DFT results

With HSE, we obtain for V3(PO4)2 in #64 (remark: the magnetic order is undecided) a max. atomic moment of 2.19 μB, a magnetization of 0.00 T and an energy by which FM order is favored over the best competing order of -216 meV per magnetic atom.
Calculations on Ti6Fe7Zn5 in #164 with r²SCAN yield a max. atomic moment of 2.51 μB, a magnetization of 0.40 T and a Fermi-level spin polarization magnitude of 17 %.
With r2SCAN+U, we obtain for NaTlRhMo2O3(PO4)3 in #1 a max. atomic moment of 0.82 μB, a magnetization of 0.08 T and an energy by which FM order is favored over the best competing order of 25 meV per magnetic atom.
With r²SCAN, we obtain for Mg3VNiCu in #216 a max. atomic moment of 1.62 μB, a magnetization of 0.12 T, a Fermi-level spin polarization magnitude of 15 % and an energy by which FM order is favored over the best competing order of -36 meV per magnetic atom.
With r2SCAN+U, we obtain for Gd2Cr2O7 in I41/a a max. atomic moment of 6.81 μB, a magnetization of 1.66 T and an energy by which FM order is favored over the best competing order of 7 meV per magnetic atom.
With r2SCAN+U, we obtain for Tm2Cr2O7 in #4 (remark: 4f moments left out; the magnetic order is undecided) a max. atomic moment of 1.62 μB, a magnetization of 0.33 T and an energy by which FM order is favored over the best competing order of 0.0 meV per magnetic atom.
Calculations on Na3Mn2P3 in Cmcm with r²SCAN yield a max. atomic moment of 3.73 μB, a magnetization of 0.00 T and an energy by which FM order is favored over the best competing order of -249 meV per magnetic atom.
Calculations on CoPd2ZrO6 in P-1 with r2SCAN+U yield a max. atomic moment of 2.61 μB, a magnetization of 0.00 T and an energy by which FM order is favored over the best competing order of -5 meV per magnetic atom.
Calculations on NiMnTi2N4 in #59 with r²SCAN yield a max. atomic moment of 3.07 μB, a magnetization of 0.00 T, a Fermi-level spin polarization magnitude of 0.00 % and an energy by which FM order is favored over the best competing order of -65 meV per magnetic atom.
Calculations on MnMoBO4 in #62 with r2SCAN+U yield a max. atomic moment of 4.17 μB, a magnetization of 0.32 T and an energy by which FM order is favored over the best competing order of -67 meV per magnetic atom.
Calculations on PbCu2O4 in I41/a with r²SCAN yield a max. atomic moment of 0.57 μB, a magnetization of 0.00 T and an energy by which FM order is favored over the best competing order of -9 meV per magnetic atom.
With r2SCAN+U, we obtain for LuCu7O12 in Im-3 a max. atomic moment of 0.88 μB, a magnetization of 0.00 T, a Fermi-level spin polarization magnitude of 0.00 % and an energy by which FM order is favored over the best competing order of -157 meV per magnetic atom.
Calculations on MnZr3N5 in Cm with r²SCAN (remark: the magnetic order is undecided) yield a max. atomic moment of 3.12 μB, a magnetization of 0.00 T and a Fermi-level spin polarization magnitude of 0.00 %.
With r²SCAN, we obtain for Fe2B3 in #11 (remark: the magnetic order is undecided) a max. atomic moment of 2.02 μB, a magnetization of 0.00 T, a Fermi-level spin polarization magnitude of 0.00 % and an energy by which FM order is favored over the best competing order of -1 meV per magnetic atom.
With r²SCAN, we obtain for Bi2MnO4 in P21/c a max. atomic moment of 4.13 μB, a magnetization of 0.00 T and an energy by which FM order is favored over the best competing order of -40 meV per magnetic atom.
With r²SCAN, we obtain for Ti3Pt in Pm-3n (remark: the magnetic order is undecided) a max. atomic moment of 0.42 μB, a magnetization of 0.09 T, a Fermi-level spin polarization magnitude of 3 % and an energy by which FM order is favored over the best competing order of -8 meV per magnetic atom.
Calculations on FePO4 in P-1 with r2SCAN+U yield a max. atomic moment of 3.48 μB, a magnetization of 0.00 T and an energy by which FM order is favored over the best competing order of -6 meV per magnetic atom. In the lab, FePO4 (Pnma) shows an ordered moment of 4.15 μB (for Fe, at 2 K, by neutron diffraction, on a powder).
Calculations on AlV2O4 in I41md with r2SCAN+U yield a max. atomic moment of 1.82 μB, a magnetization of 0.00 T and an energy by which FM order is favored over the best competing order of -193 meV per magnetic atom.
Calculations on CuO2 in #61 with r2SCAN+U yield a max. atomic moment of 0.63 μB, a magnetization of 0.00 T and an energy by which FM order is favored over the best competing order of -38 meV per magnetic atom.
With r²SCAN, we obtain for Zn3MnVN4 in #36 a max. atomic moment of 3.41 μB, a magnetization of 0.05 T, a Fermi-level spin polarization magnitude of 3 % and an energy by which FM order is favored over the best competing order of -129.4 meV per magnetic atom.
Calculations on CuRu2O6 in #71 with r2SCAN+U yield a max. atomic moment of 1.11 μB and a magnetization of 0.00 T.
Calculations on Mn2Si3O8 in #17 with r²SCAN yield a max. atomic moment of 3.95 μB, a magnetization of 0.00 T and an energy by which FM order is favored over the best competing order of -224 meV per magnetic atom.
With r2SCAN+rVV10, we obtain for NbFeNiAs in #160 a max. atomic moment of 1.87 μB, a magnetization of 0.00 T, a Fermi-level spin polarization magnitude of 0.00 % and an energy by which FM order is favored over the best competing order of -36 meV per magnetic atom.
With r2SCAN+rVV10, we obtain for BiMoO3 in R3c a max. atomic moment of 1.47 μB, a magnetization of 0.00 T and an energy by which FM order is favored over the best competing order of -64 meV per magnetic atom.